Simulation summary

[DFT (PBEsol)] rhombohedral CoIrNi2Si8 (R-3m): lattice constant a = 3.839 Å, lattice constant c = 37.82 Å, density = 6.121 g/cm³, mean distance to the nearest neighbour = 2.319 Å, shortest distance from Ni to its first shell of neighbours = 2.317 Å, longest distance from Ni to its first shell of neighbours = 2.351 Å
[PBE+D3(BJ)] ZrSnO4 (P-3m1), +1.5% biaxial strain in the (0001) plane: lattice constant a = 3.295 Å, lattice constant c = 9.049 Å, density = 5.346 g/cm³, mean distance to the nearest neighbour = 2.133 Å, shortest distance from Sn to its first shell of neighbours = 2.140 Å, longest distance from Sn to its first shell of neighbours = 2.140 Å
[DFT (PBEsol)] trigonal MgSiNSb (P3m1), +2% uniaxial strain along [0001]: lattice constant a = 3.743 Å, lattice constant c = 6.541 Å, density = 3.938 g/cm³, mean distance to the nearest neighbour = 2.043 Å, shortest distance from N to its first shell of neighbours = 1.714 Å, longest distance from N to its first shell of neighbours = 1.714 Å
[DFT (PBEsol)] orthorhombic PtNiSi2 (Pmc2_1), -3.6% uniaxial strain along [010]: lattice constant a = 3.517 Å, lattice constant b = 5.569 Å, lattice constant c = 5.379 Å, density = 9.770 g/cm³, mean distance to the nearest neighbour = 2.300 Å, shortest distance from Ni to its first shell of neighbours = 2.266 Å
[DFT (PBE)] orthorhombic SrCu2O3 (Cmmm), -3% biaxial strain in the (001) plane: lattice constant a = 3.862 Å, lattice constant b = 11.23 Å, lattice constant c = 3.638 Å, density = 5.529 g/cm³, mean distance to the nearest neighbour = 1.992 Å, shortest distance from Cu to its first shell of neighbours = 1.857 Å [experiment: SrCu2O3 (Cmmm): a = 3.93 Å (290 K, powder X-ray diffraction, on the paper's own axes)]
[DFT (PBEsol)] rhombohedral Pb2SnCd2S5 (R3m): lattice constant a = 4.014 Å, lattice constant c = 48.81 Å, density = 6.716 g/cm³, mean distance to the nearest neighbour = 2.792 Å
[DFT (PBE)] VCr2AlO6 (R3) (remark: not the ground state): lattice constant a = 4.984 Å, lattice constant c = 13.56 Å, density = 4.745 g/cm³, mean distance to the nearest neighbour = 1.941 Å
[DFT (PBEsol)] GeSiO4 (Cmmm), +3% biaxial strain in the (001) plane: lattice constant a = 6.244 Å, lattice constant b = 6.313 Å, lattice constant c = 2.742 Å, density = 5.061 g/cm³, mean distance to the nearest neighbour = 1.823 Å, shortest distance from Ge to its first shell of neighbours = 1.856 Å
[DFT (PBE)] rhombohedral SrAg4Bi2 (R-3m): lattice constant a = 4.887 Å, lattice constant c = 25.64 Å, density = 8.803 g/cm³, mean distance to the nearest neighbour = 3.009 Å
[DFT (PBEsol)] AlB2-type ScB2: lattice constant a = 3.126 Å, lattice constant c = 3.484 Å, density = 3.749 g/cm³, mean distance to the nearest neighbour = 2.039 Å, shortest distance from Sc to its first shell of neighbours = 2.509 Å, longest distance from Sc to its first shell of neighbours = 2.509 Å [experiment: a = 3.148 Å (AlB2 type, X-ray powder diffraction), density 3.67 g/cm³ (hexagonal)]
[PBE+D3(BJ)] tetragonal Rb5PH2 (P4/mmm): lattice constant a = 5.583 Å, lattice constant c = 9.386 Å, density = 2.613 g/cm³, mean distance to the nearest neighbour = 2.915 Å
[PBE+U] Gd2Ni3Ga2 (Pmma): lattice constant a = 9.030 Å, lattice constant b = 4.052 Å, lattice constant c = 6.916 Å